[r2SCAN+DMFT at 600 K with a fixed double counting, paramagnetic] cubic CoSe2 [Pa-3], double counting: fixed, bands: r2scan, kelvin: 600: charge gap of the paramagnetic DMFT solution = 0.0 eV, maximum persistent local magnetic moment along one axis in the paramagnetic state (DMFT) = 0.57 μB, maximum instantaneous local moment along a single axis (DMFT) = 1.44 μB [expt.: CoSe2 (Pa-3): band gap = 0 eV (a metal, no gap)]